Simulation summary

## Ga7P4As3 (space group R3m, rhombohedral)
DFT-LDA results
calculated minimum direct band gap: 0.914 eV

## LaNaOTe (space group P4/nmm, tetragonal)
HSE results
volume: 23.8 Å3/atom

## cadmium beryllium telluride (Cd2Be5Te7) (space group R3m, rhombohedral)
GGA-PBEsol results
formation enthalpy: -0.29 eV per atom

## Ga2SSe2 (space group Imm2, orthorhombic)
r²SCAN results
electron band mass: 0.20 m₀

## zirconium mercury nitride (Zr2HgN) (space group Cmcm, orthorhombic)
r²SCAN results
near-Fermi-level density of states (DOS, window half-width ≈ 0.2 eV): 0.489 states/eV per atom

## Cd3ZnO4 (space group P-43m), +1% biaxial strain in the (110) plane
GGA-PBEsol results
softest optical mode frequency at q = 0 (negative if unstable): 73.13 cm^-1

## rhombohedral antimony (space group R-3m, rhombohedral), biaxially strained by -3% in the (10-10) plane
HSE results
volume: 30.0 Å3/atom
expt.: unstrained Sb (R-3m): volume = 30.20 Å³/atom (diffraction)

## K3F2Br (space group Immm, orthorhombic)
r²SCAN results
formation enthalpy: -2.62 eV per atom

## calcium lutetium nickel arsenide (CaLuNi2As2) (space group P-3m1, trigonal)
MS2 results
remark: doubtful: it includes the strain energy of another functional's geometry
formation enthalpy: -0.90 eV per atom

## LiMgLaPd2 intermetallic (space group I-4m2, tetragonal), ε_[100] = -0.8%, uniaxial
r²SCAN results
near-Fermi-level density of states (DOS, window half-width ≈ 0.2 eV): 0.463 states/eV per atom
E_strain: 0.278 meV per atom
uniaxial tensile stress (negative in compression): -0.494 GPa

## AgCu intermetallic (space group P4/nmm, tetragonal)
r²SCAN results
formation enthalpy: 0.08 eV per atom

## Hf2ZrCN2 (space group I4mm, tetragonal)
GGA-PBEsol results
bulk modulus: 267 GPa